DFT results

Cd3ZnSSe3 [Amm2, no. 38], Al dopant on a Zn site, 1-in-4 replacement by GGA-PBEsol => calculated largest spacing between adjacent energy levels near the Fermi level 0.700 eV, calculated energy gap between occupied and unoccupied states 0.000 eV
Mg2Ga10B3N3P12 [Cm, no. 8], dopants on mutually distant sites by TM => calculated largest spacing between adjacent energy levels near the Fermi level 0.635 eV, calculated energy gap between occupied and unoccupied states 0.000 eV
Pb3TiO5 [P21], Ag substituting for Pb (site 2 of 3), 16.7% Ag by HSE06+SOC => calculated largest spacing between adjacent energy levels near the Fermi level 1.451 eV, calculated energy gap between occupied and unoccupied states 1.451 eV, total magnetization of the cell 0.990 μ_B, maximum local spin moment 0.458 μ_B, largest magnitude of the atomic orbital moment μL 0.042 μ_B
Rb2LiCoCl6 [P-3m1, no. 164], neutral interstitial O atom, 30-site supercell by HSE => calculated largest spacing between adjacent energy levels near the Fermi level 3.134 eV, calculated energy gap between occupied and unoccupied states 3.134 eV
Mg2Zn4S5Te [P3, no. 143], neutral Zn antisite on the Mg site (4-fold site), 36-site supercell by GGA-PBEsol => calculated largest spacing between adjacent energy levels near the Fermi level 2.144 eV, calculated energy gap between occupied and unoccupied states 2.144 eV
Ba2NbN3 [C2/c, no. 15], neutral N vacancy (site 4 of 4), 24-site supercell by GGA-PBEsol => calculated largest spacing between adjacent energy levels near the Fermi level 0.832 eV, calculated energy gap between occupied and unoccupied states 0.000 eV
Mg2SiO4 [P-3m1], In substituting for Si, 1 in 6 by DD-r²SCANH => calculated largest spacing between adjacent energy levels near the Fermi level 5.368 eV, calculated energy gap between occupied and unoccupied states 2.308 eV, total magnetization of the cell 1 μ_B, maximum local spin moment 0.304 μ_B; vs measured: undoped Mg2SiO4 (forsterite, Pnma): band gap 8.4 eV (single crystal)
sodium peroxide [P63/mmc, no. 194], neutral interstitial He atom, 32-site supercell by r²SCAN+D3(BJ) => calculated largest spacing between adjacent energy levels near the Fermi level 2.511 eV, calculated energy gap between occupied and unoccupied states 2.511 eV
CaTiF5 [C2/c, no. 15] by HSE => calculated largest spacing between adjacent energy levels near the Fermi level 4.476 eV, calculated energy gap between occupied and unoccupied states 3.304 eV, maximum local spin moment 0.763 μ_B
YSc4In3N8 [Cm, no. 8], C dopant on a N site (site 7 of 8), 1-in-16 replacement by SOGGA => calculated largest spacing between adjacent energy levels near the Fermi level 0.857 eV, calculated energy gap between occupied and unoccupied states 0.000 eV
rhombohedral bismuth selenide, Lu dopant on a Bi site, 1-in-14 replacement by HISS => calculated largest spacing between adjacent energy levels near the Fermi level 1.183 eV, calculated energy gap between occupied and unoccupied states 1.183 eV; vs measured: undoped Bi2Se3 (quintuple-layer structure, R-3m): band gap 0.3 eV (ARPES)
SnPtS3Se [C2/m, no. 12] by r²SCAN+SOC => calculated largest spacing between adjacent energy levels near the Fermi level 0.956 eV, calculated energy gap between occupied and unoccupied states 0.956 eV
dimagnesium carbide [Fm-3m, no. 225], Mn dopant on a Mg site, 1-in-32 replacement by r²SCAN+rVV10 => calculated largest spacing between adjacent energy levels near the Fermi level 0.735 eV, calculated energy gap between occupied and unoccupied states 0.735 eV
ThFeH6 [R-3m, no. 166] by RS-DDH => calculated largest spacing between adjacent energy levels near the Fermi level 2.673 eV, calculated energy gap between occupied and unoccupied states 2.673 eV
SrTa4O11 [P6322, no. 182], Nb dopant on a Ta site (site 2 of 2), 1-in-8 replacement by HSE => calculated largest spacing between adjacent energy levels near the Fermi level 4.895 eV, calculated energy gap between occupied and unoccupied states 4.895 eV
Rb3KZn2Sn2 [Pm, no. 6], Cs dopant on a Rb site (site 3 of 3), 1-in-12 replacement by TPSSh => calculated largest spacing between adjacent energy levels near the Fermi level 0.945 eV, calculated energy gap between occupied and unoccupied states 0.945 eV